Computed values

DD-r2SCANH with spin-orbit coupling gives GeI2 in Pnma a theoretical band gap of 2.5 eV. In experiments on GeI2 (P-3m1), the band gap is 2.59 eV (optical measurement).